Calculated properties

At the r2SCAN level, alpha-elemental iron shows a C12 of 156.3 GPa, a C44 of 99.77 GPa, a maximum spin magnetic moment on a single atom of 2.692 μ_B, a Poisson's ratio (Voigt–Reuss–Hill average) of 0.336, a longitudinal sound velocity v_l (polycrystalline) of 5.820 km/s and a transverse elastic wave velocity in the polycrystal of 2.891 km/s. Experimentally, it has a C12 of 140 GPa (α, 298 K), a C44 of 116 GPa (α (ferrite), single crystal), an ordered moment of 2.2 μB (for Fe, polarized neutron diffraction), a Poisson's ratio of 0.28 (α, 293 K), a longitudinal speed of sound of 5950 m/s (293 K) and a transverse speed of sound of 3240 m/s (298 K, Armco iron).
At the PBE level, Ni (Fm-3m) shows a C12 of 157.1 GPa, a C44 of 128.1 GPa and a maximum spin magnetic moment on a single atom of 0.665 μ_B. Experiment gives it a C12 of 147.3 GPa (cubic, single crystal, 298 K), a C44 of 124.2 GPa (single crystal, 300 K) and an ordered moment of 0.6 μB (fcc, for Ni, 0 K, neutron diffraction).
According to PBEsol, CoNiCu (#107) has a C12 of 83.88 GPa, a C13 of 168.5 GPa, a C33 of 269.8 GPa, a C44 of 130.9 GPa, a maximum spin magnetic moment on a single atom of 1.628 μ_B and a Poisson's ratio (Voigt–Reuss–Hill average) of 0.303.
At the PBE level, β-cobalt metal shows a C12 of 176.2 GPa, a C44 of 148.8 GPa, a maximum spin magnetic moment on a single atom of 1.700 μ_B, a Poisson's ratio (Voigt–Reuss–Hill average) of 0.293, a longitudinal sound velocity v_l (polycrystalline) of 6.296 km/s and a transverse elastic wave velocity in the polycrystal of 3.406 km/s. In the lab, it shows a C12 of 160 GPa (298 K), a C44 of 92 GPa (298 K) and a Poisson's ratio of 0.337 (β (fcc), 298 K). In the lab, Co (cubic close-packed (fcc), nanocrystalline, Fm-3m) shows an ordered moment of 1.8 μB (film, 21.6 nm, for Co, 300 K, SQUID magnetometry). In the lab, Co (fcc + hcp) shows a transverse speed of sound of 2.98 km/s (polycrystal, cast, mixed 33% fcc and 67% hcp). In the lab, Co (hcp, P63/mmc) shows a longitudinal speed of sound of 5.73 km/s (293 K).